Within DFT (r2SCAN), Sr2HgB2O6 in R-3m (-2% biaxial strain in the (0001) plane) is found to have an energy relative to the unstrained cell of 8.905 meV/atom and a mean in-plane stress, positive in tension of -5.312 GPa.
As measured, AlN (P63mc) at ambient pressure has a volume of 10.43 Å³/atom (diffraction). Within CHGNet 0.3.0+D3(BJ) (machine-learned potential), wurtzite AlN in P6₃mc (at 2.5 GPa) is found to have a volume of 10.3 Å³ per atom.
Within PBEsol+SOC, a two-dimensional structure of WSSe (ε_biax = +0.8% in plane) is found to have a calculated band gap of 1.44 eV.
Within PBE+D3(BJ), 1T-HfSe2 in P-3m1 is found to have an elastic constant C33 of 46.43 GPa, an elastic constant C44 of 14.31 GPa and a Poisson's ratio (Hill average) of 0.204.
Within PET-OMat-S (machine-learned potential), MnCo₂Pt in Pmm2 (remark: without LO-TO splitting) is found to have a top optical phonon of 236 cm⁻¹.
Within DFT (LDA), CoCu in P6̄m2 (+2% uniaxial deformation along [112̄0], cell otherwise fixed) is found to have a density of states within about 0.2 eV of the Fermi level of 1.049 states/eV per atom, a mean Fermi velocity of 3.112 10⁵ m/s, a spin polarisation near the Fermi level of -68.48 %, a largest spin moment on one atom of 1.574 μB, an energy relative to the unstrained cell of 4.622 meV/atom and a uniaxial stress, positive in tension of 6.112 GPa.
Ge2BiSb3Se8 in C222 was studied in DFT-PBE, where its lattice constant a equals 8.161 Å, its lattice constant b equals 11.43 Å, its lattice constant c equals 8.155 Å, its density equals 5.898 g/cm³ and its mean distance to the nearest neighbour equals 2.837 Å.
A sheet of Ge2SSe was studied in DFT-PBEsol, where its lattice constant a equals 3.845 Å, its lattice constant b equals 4.062 Å, its mean distance to the nearest neighbour equals 2.440 Å, its height between the outermost atoms equals 2.488 Å, its shortest distance from Ge to its first shell of neighbours equals 2.365 Å and its longest distance from Ge to its first shell of neighbours equals 2.970 Å.